Calculated properties

Formula  Symmetry  System  Method  Remark  Result  experiment
CaBGeP  P4/nmm  (100) surface, 10.0 Å film  MS2  doubtful: it includes the strain energy of another functional's geometry  surface energy γ 0.7 J m-2  -
Ta2TiC3  P-3m1  C-site N (N_C) (next to 3 Ta and 3 Ti), substituted fraction x = 1/12  LDA  -  DOS within ~0.4 eV of E_F 0.330 states/eV per atom  -
CuCrS2  R3m  (11-20) slab, film 3.5 angstroms in thickness  LDA  doubtful: it includes the strain energy of another functional's geometry  surface energy γ 0.7 J m-2  -
CuAgI2  P-4m2  -  r²SCAN  doubtful: it includes the strain energy of another functional's geometry  ΔH_mix relative to CuI (F-43m) and AgI (F-43m) 9.176 meV per atom  -
γ-MoC  P-6m2  (11-20) surface, 5.8 Å film  GGA-PBE  -  surface energy γ 3.3 J m-2  -
MgCd2ZnTe4  I-4  neutral Mg monovacancy (V_Mg), simulation box of 32 atoms  GGA-PBE  doubtful  M_tot per cell 0.468 μ_B; highest spin moment of any atom 0.031 μ_B  -
Al4TeSeS2  P3m1  S-site Cl (Cl_S) (site 1 of 2), substituted fraction x = 1/8  LDA  doubtful  M_tot per cell 0.117 μ_B; highest spin moment of any atom 0.004 μ_B  -
TiGeO4  Cmmm  (010) slab, film 12.9 angstroms in thickness  RPBE  -  IP 7.6 eV  -
ordered Ga0.25Al0.75N  Pmn2_1  (100) slab, film 6.3 angstroms in thickness  PBE0@PBE  -  calculated minimum direct band gap 4.531 eV  Ga0.25Al0.75N (alloy, wurtzite, P63mc): band gap = 5.25 eV (film, 300 K, deep-UV photoluminescence)
ordered K0.5Na0.5I  R-3m  (11-20) slab, film 7.1 angstroms in thickness  PBE+D4  -  IP 5.3 eV  -
Fe2CoNi  Pmmm  (110) slab, film 8.2 angstroms in thickness  GGA-PBE  -  surface energy γ 2.1 J m-2  -
VIrO4  Cmmm  (100) surface, 9.4 Å film  RPBE  -  calculated energy gap 0.0 eV  -
stishovite (SiO2)  P4_2/mnm  (001) slab, film 8.1 angstroms in thickness  MACE-MPA-0 (machine-learned potential)  -  surface energy γ 2.6 J m-2  SiO2 (amorphous): mean surface energy = 0.27 J/m² (surface enthalpy)
PbSiGe2  Cm  -  GGA-PBEsol  -  crystal density 6.094 g/cc; mean NN distance 2.508 angstrom; cell length a 13.81 angstrom; b 4.151 angstrom; unit-cell parameter c 11.98 angstrom; conventional-cell β 115.1 deg  -
MoP  -  (10-10) film, about 14 Å thick, with C for the outermost P  GGA-PBE  -  mean NN distance 2.360 angstrom; thickness between the outermost atoms 11.84 angstrom; nearest-neighbour distance from a substitution site to the rest of the slab 2.172 angstrom  -
cubic perovskite SrTiO3  -  Sr-site La (La_Sr), substituted fraction x = 1/8  GGA-PBEsol  -  cell length a 3.895 angstrom; average distance from the dopant site to its 12 nearest neighbors 2.708 angstrom; atomic volume change ΔΩ/Ω_0 0.180 %  -